Calculated properties

| Crystal | Symmetry | System | Theory | Remark | Result | experimental value |
|---|---|---|---|---|---|---|
| rock-salt lead monoselenide | - | - | CHGNet 0.3.0 (machine-learned potential) | - | longitudinal acoustic velocity (polycrystalline average) 2.248 km/s; isotropic aggregate V_S 0.730 km/s; elastic-constant Debye temperature T_D 79.54 K | longitudinal speed of sound = 3200 m/s, or 3.2 km/s (300 K, ultrasonic pulse-echo), transverse speed of sound = 1750 m/s (300 K, ultrasonic pulse-echo), Debye temperature = 138 K (cubic, single crystal) |
| TaSiC2 | No. 156 | - | PBEsol | - | theoretical density 8.003 g cm⁻³; average nearest-neighbour interatomic distance 1.962 Å; length of lattice vector a 3.197 Å; cell length c 10.92 Å; mean bond length between the Ta site and its 4 nearest neighbours 2.059 Å | - |
| TaMoN2 | P3m1 | -1% uniaxial strain along [0001] | r²SCAN | - | atomic volume 10.4 Å3/atom | - |
| In6Te2Se3S | No. 8 | biaxial ε_∥ = -3%, (010) plane | PBE+D3(BJ) | - | length of lattice vector a 16.66 Å; lattice parameter b 4.185 Å; cell length c 12.23 Å; theoretical density 5.658 g cm⁻³; average nearest-neighbour interatomic distance 2.649 Å; smallest first-neighbour distance of sulfur 2.524 Å | - |
| cubic caesium lead bromide | - | uniaxial strain ∥ [110]: -1.5% | PET-OMAD-S (machine-learned potential) | without LO-TO splitting | top zone-centre optical mode 100 cm^-1 | - |
| Ge3BrI5 | No. 156 | - | rVV10 | - | E_form -0.74 eV atom⁻¹ | - |
| pyrochlore scandium pyrosilicate | No. 227 | at a pressure of 6 GPa | PBEsol | - | electron effective mass m* 1.67 m_0 | - |
| PtOS | No. 156 | - | vdW-DF | - | wavenumber of the lowest-lying optical phonon at the Brillouin zone centre (negative if imaginary) 329.9 cm^-1 | - |
| zinc-blende GaN | F-43m | - | PBEsol | - | atomic volume 11.4 Å3/atom | GaN (P63mc): volume = 11.52 Å³/atom (diffraction) |
| CuBiNF | P3m1 | - | rev-vdW-DF2 | - | electron effective mass m* 0.75 m_0 | - |
| TaW | No. 65 | - | PET-MAD-S 1.6 (machine-learned potential) | without LO-TO splitting | top zone-centre optical mode 165 cm^-1 | - |
| Sc2InGaO6 | No. 146 | biaxial ε_∥ = -1.5%, (10-10) plane | MACE-MPA-0 (machine-learned potential) | - | atomic volume 11.6 Å3/atom | - |
| cubic rubidium triiodoplumbate | No. 221 | - | PET-OMat-S (machine-learned potential) | - | Hill shear modulus 6.22 GPa; VRH Young's modulus 16.32 GPa; stiffness matrix element C11 35.13 GPa; stiffness matrix element C12 4.23 GPa; stiffness matrix element C44 3.01 GPa; ν (Hill average) 0.313 | - |
| Zr2VRu3Si3 | Amm2 | +1% biaxial strain in the (001) plane | BLYP | - | density of electronic states g(E) within roughly 0.2 eV on either side of the Fermi level 0.612 states/eV per atom; spin polarisation of the electronic states near the Fermi level 22.60 %; highest spin moment of any atom 0.983 μB | - |
| MnZn2Te3 | No. 8 | uniaxial strain ∥ [100]: -0.8% | PBE | - | atomic volume 29.9 Å3/atom | - |
| Ga6P2AsSb3 | No. 25 | - | PBEsol | - | E_form -0.19 eV atom⁻¹ | - |